First-principles data

Formula & Symmetry & Case & Method & Remark & Result & experiment \\
\hline
NbAg$_3$Se$_4$ & P$\bar{4}$3m & - & PBE+D3(BJ)-ATM & - & mean electron mass 1.23 electron masses & - \\
Nb2CSi & Pmmn & at 12 GPa & LDA (VWN) & - & density of states within about 0.2 eV of the Fermi level 0.573 states/eV per atom & - \\
Pb & Fm$\bar{3}$m & under an applied pressure of 1 GPa & DFT (LDA) & - & density of states within about 0.2 eV of the Fermi level 0.486 states/eV per atom; mean Fermi velocity 14.38 10⁵ m/s; Drude plasma energy (mean over directions) 9.586 eV; resistivity times mean free path, ρλ (mean over directions) 7.881 10⁻¹⁶ Ω m² & Pb (Fm-3m) at ambient pressure: plasma energy = 7.36 eV (from a Drude fit to permittivity) \\
La$_2$KRbS$_4$ & C2/m & - & PET-OMat-S+D3(BJ) (machine-learned potential) & - & shear modulus (Hill average) 23.25 GPa; Young's modulus (Hill average) 58.34 GPa; Poisson's ratio (Hill average) 0.255; longitudinal speed of sound in a polycrystal 4.322 km/s; transverse speed of sound in a polycrystal 2.479 km/s; elastic Debye temperature 266.5 K & - \\
MoGa2B2 & Imm2 & - & PET-OMat-S (machine-learned potential) & without LO-TO splitting & top optical phonon 809 cm⁻¹ & - \\
GaSe & - & two-dimensional (2D) nanosheet & DFT-PBEsol & - & mean electron mass 0.15 electron masses & - \\
SnZnN$_2$ & R3m & - & PET-OMat-S+D3(BJ) (machine-learned potential) & - & volume 14 Å³ per atom & - \\
Pb4SnTe5 & I4/mmm & - & DFT-PBE & - & mean electron mass 0.13 electron masses & - \\
GaIn$_2$P$_3$ & P3m1 & lattice fixed to that of In$_2$GaAs$_3$ & DFT-HSE06 & - & theoretical smallest direct gap 0.374 eV & - \\
Sb$_4$S$_3$Te$_3$ & C2/m & - & PBE+D3(BJ) & - & lattice constant a 20.14 Å; lattice constant b 4.072 Å; lattice constant c 6.905 Å; density 5.683 g/cm³; mean distance to the nearest neighbour 2.770 Å; β of the conventional cell 94.46 ° & - \\
PtSnS$_4$ & P2/m & - & DFT (LDA) & - & mean electron mass 0.46 electron masses & - \\
layered perovskite Sr2MoO4 & I4/mmm & +1.6% biaxial strain in the (100) plane & DFT-PBEsol & - & density of states within about 0.2 eV of the Fermi level 0.353 states/eV per atom; energy relative to the unstrained cell 6.850 meV/atom; mean in-plane stress, positive in tension 4.843 GPa & - \\
Ti4C3N & Pm-3m & - & DFT-r2SCAN & - & energy of formation -1.3 eV per atom & - \\
ZnCdTe$_2$ & R3m & +1% (0001) biaxial strain & DFT-PBE & - & lowest optical phonon at the zone centre (negative if imaginary) 34.97 cm⁻¹ & - \\
AlCu$_2$Ni & R$\bar{3}$m & - & PET-OMat-S (machine-learned potential) & - & lowest optical phonon at the zone centre (negative if imaginary) 93.49 cm⁻¹ & - \\
NbTaAg$_2$O$_6$ & R$\bar{3}$ & [0001] axis strained uniaxially by +2% & DFT-PBEsol & - & volume 12 Å³ per atom & - \\